Within DFT (r2SCAN), LaBiAl2O6 (R3) is found to have a hole mass (harmonic mean over directions) of 1.984 m_e. Within PBE0, Ga3Al5As4Sb4 (P3m1) is found to have a theoretical widest gap near the Fermi level of 0.959 eV and a theoretical gap between filled and empty levels of 0.959 eV. CaNi2Si2 (100) (I4/mmm) (4.0 Å film) was studied in DFT (PBE), where its work function equals 3.89 eV. Within PBEsol0, In2GaP3 (P3m1) is found to have a theoretical widest gap near the Fermi level of 2.068 eV and a theoretical gap between filled and empty levels of 2.068 eV. Rh2Al9 (P21/c) was studied in SevenNet-0 (machine-learned potential), where its volume equals 16.3 Å³ per atom. Experimentally, it has a volume of 16.11 Å³/atom (diffraction). AlIn5P3As3 (Cm) was studied in PET-OMAD-S (machine-learned potential), where its volume equals 25.8 Å³ per atom. The (10-10) surface of InTe (P63/mmc) (3.7 Å film) was studied in DFT (LDA) (remark: doubtful), where its density of states within about 0.2 eV of the Fermi level equals 0.390 states/eV per atom. Within DFT (PBEsol), Zr2Ti2NbN5 (010) (Immm) (8.8 Å film) is found to have a surface energy of 1.47 J/m².